hcp elemental tin
functional: PBEsol+SOC
density of states within about 0.2 eV of the Fermi level: 0.525 states/eV per atom
mean Fermi velocity: 11.99 10⁵ m/s

strontium cadmium germanide (SrCdGe) (P-6m2)
functional: DFT-PBE
density of states within about 0.2 eV of the Fermi level: 0.445 states/eV per atom
mean Fermi velocity: 4.126 10⁵ m/s

zirconium ruthenium silicide (Zr₂RuSi) (P6₃/mmc)
functional: DFT-PBEsol
density of states within about 0.2 eV of the Fermi level: 0.760 states/eV per atom
elastic constant C11: 132.0 GPa
elastic constant C12: 136.3 GPa
elastic constant C13: 124.5 GPa
elastic constant C33: 209.4 GPa
elastic constant C44: 68.06 GPa

fcc elemental silver
functional: WC
density of states within about 0.2 eV of the Fermi level: 0.259 states/eV per atom
mean Fermi velocity: 14.48 10⁵ m/s
Drude plasma energy (mean over directions): 9.267 eV
resistivity times mean free path, ρλ (mean over directions): 8.453 10⁻¹⁶ Ω m²
experiment: plasma energy = 9.17 eV (Drude fit to measured dielectric function)

fluorite-type cobalt disilicide, under 8 GPa pressure
functional: DFT-PBE
density of states within about 0.2 eV of the Fermi level: 0.338 states/eV per atom
mean Fermi velocity: 7.470 10⁵ m/s

L12 TiPd3 (Pm-3m), on the lattice of TiZn3
functional: PW91
remark: doubtful
density of states within about 0.2 eV of the Fermi level: 0.363 states/eV per atom

Cr3Si-type trimolybdenum silicide
functional: DFT-PBEsol
remark: doubtful
density of states within about 0.2 eV of the Fermi level: 0.409 states/eV per atom

intermetallic Mo₃Ni (Pm-3m)
functional: WC
density of states within about 0.2 eV of the Fermi level: 0.814 states/eV per atom
mean Fermi velocity: 5.352 10⁵ m/s

Ti₂CSn MAX phase (P6₃/mmc), under uniaxial strain of +2% in the [0001] direction, other dimensions fixed
functional: DFT-r2SCAN
density of states within about 0.2 eV of the Fermi level: 0.459 states/eV per atom
energy relative to the unstrained cell: 4.961 meV/atom
uniaxial stress, positive in tension: 5.188 GPa

WTa2Pt (P4/mmm)
functional: DFT-r2SCAN
density of states within about 0.2 eV of the Fermi level: 0.733 states/eV per atom
mean Fermi velocity: 4.052 10⁵ m/s
shear modulus (Hill average): 87.82 GPa
Young's modulus (Hill average): 236.7 GPa
elastic constant C11: 371.9 GPa
elastic constant C12: 172.3 GPa

calcium subnitride (R-3m), biaxially strained by -0.75% in the (0001) plane
functional: DFT-PBEsol
density of states within about 0.2 eV of the Fermi level: 0.293 states/eV per atom
mean Fermi velocity: 4.660 10⁵ m/s
Drude plasma energy (mean over directions): 2.716 eV
Drude plasma energy (in the basal plane): 3.256 eV
Drude plasma energy (along c): 0.969 eV
resistivity times mean free path, ρλ (mean over directions): 31.29 10⁻¹⁶ Ω m²
experiment: unstrained Ca2N (R-3m): plasma energy = 2.78 eV (Drude-Lorentz fit to reflectivity)

intermetallic TiRu (Pm-3m), using the ZrRu cell parameters
functional: DFT-r2SCAN
density of states within about 0.2 eV of the Fermi level: 0.241 states/eV per atom
mean Fermi velocity: 5.227 10⁵ m/s
Drude plasma energy (mean over directions): 3.516 eV
resistivity times mean free path, ρλ (mean over directions): 24.52 10⁻¹⁶ Ω m²